Calculated properties

NiHfP in Pnma; r2SCAN; electronic DOS in a window of about ±0.4 eV centered on the Fermi energy: 0.466 states/eV per atom
SrIn2P2 in R-3m, Sn substituting for P, 1 in 14; MACE-MPA-0 (machine-learned potential); substitutional energy: 1.31 eV
CuGdO2, (11-20) film, about 7 Å thick, orientation given in the ordered crystal's axes, with lanthanum in place of the outermost gadolinium; HISS; largest single-site spin moment (m_max): 6.908 μB
GaYb in Pm-3m, (110) surface plane, 10.0 Å slab; r2SCAN (remark: 4f levels left out); calculated energy gap: 0.00 eV
Au2Sr2PAs in P-6m2, (11-20) surface plane, 11.0 Å slab; r2SCAN; nearest-neighbor distance averaged over all atoms: 2.697 Å; geometric slab thickness excluding atomic radii: 9.472 Å; minimum nearest-neighbour distance: 2.410 Å
ZnCu6Pt5 in Immm, neutral Pt vacancy (V_Pt) (site 2 of 3), simulation box of 36 atoms; SOGGA (remark: doubtful: the average over energy may be far from the value at the Fermi level itself, and can even change the other way); electronic DOS in a window of about ±0.4 eV centered on the Fermi energy: 0.645 states/eV per atom
YZn3N3 in P63/mmc; r2SCAN+D3(BJ)-ATM; calculated largest energy gap near the Fermi level: 0.972 eV; calculated E_LUMO − E_HOMO: 0.972 eV
Co4NbZr in F-43m, W replacing Zr (W_Zr), 1/4 substitution; PBEsol+DMFT; largest local d moment surviving at long times in the paramagnet: 0.392 μB; max. d-shell μ_inst: 1.764 μB
potassium manganese fluoride (KMnF3) in Pnma, Ni replacing Mn (Ni_Mn), 1/8 substitution; PBEsol (remark: not the ground state); substitutional energy: 1.81 eV
ScRuIn, (10-10) film, about 11 Å thick (on the ordered crystal's own axes), with Cd for the outermost In; PBEsol; work function φ: 4.13 eV
NiPt2W in I4/mmm, (100) surface plane, 7.6 Å slab; HSE06; calculated energy gap: 0.00 eV
Ga5PAs3Sb in R3m, (11-20) surface, 6.1 Å film; GAM (remark: doubtful: it includes the strain energy of another functional's geometry); E_surf: 0.45 J m⁻²
wurtz-stannite FeCu2SiS4, In replacing Si (In_Si), 1/4 substitution; PET-OMat-S (machine-learned potential); substitutional energy: 0.34 eV
RuIrMo6Nb8 in Fmmm; PET-OMAD-S (machine-learned potential); E_form: -0.20 eV per atom
Sn5InY8 in I-4, neutral Y-on-Sn antisite defect (Y_Sn) (site 2 of 2), 28-atom host supercell, chemical potentials taken from the elemental phases; PBEsol; defect formation enthalpy ΔHf: 3.33 eV
Mn7As3P in Amm2; r2SCAN; cell volume per atom: 14.2 A^3/atom
Pd5MgSrP2 in P4/mmm, Se replacing P (Se_P), 1/8 substitution; r2SCAN; substitutional energy: 0.36 eV
NiMg2SO3 in Amm2; PBEsol; cell volume per atom: 11.0 A^3/atom
rock-salt cadmium selenide, Au replacing Cd (Au_Cd), 1/16 substitution; r2SCAN+D3(BJ) (remark: doubtful: it includes the strain energy of another functional's geometry); substitutional energy: 1.80 eV
rhombohedral BaCeO3 in R-3c, (11-20) surface, 9.4 Å film; r2SCAN; electron affinity: 2.89 eV
cesium lead iodide (CsPbI3) in Cmcm; r2SCAN; E_form: -1.34 eV per atom; vs lab value: CsPbI3 (Pnma): formation enthalpy -538.9 kJ/mol (solution calorimetry in DMSO)
Co3Ag2Cu2 in R3m; PBEsol; electronic DOS in a window of about ±0.4 eV centered on the Fermi energy: 0.765 states/eV per atom; spin polarisation in the vicinity of the Fermi level: -58.28 %; largest single-site spin moment (m_max): 1.712 μB
Sn2Cu in Fm-3m, (110) surface plane, 11.3 Å slab; LDA (remark: doubtful); electronic DOS in a window of about ±0.2 eV centered on the Fermi energy: 0.521 states/eV per atom
Y2AuCuSi2 in P-6m2, (11-20) surface, 4.2 Å film; SOGGA; electron affinity: 3.75 eV